Computed values

We ran DFT-PBEsol on TbTiSi (P4/nmm, #129) and found that its average DOS within approximately ±0.4 eV of the Fermi level is 2.917 states/eV per atom, its near-E$_{F}$ spin polarization is -63.52 % and its largest local spin magnetic moment μ$_{spin}$ is 6.072 μ_B. In experiments on it, the ordered moment is 8.5 μB (for Tb, 2 K, neutron powder diffraction).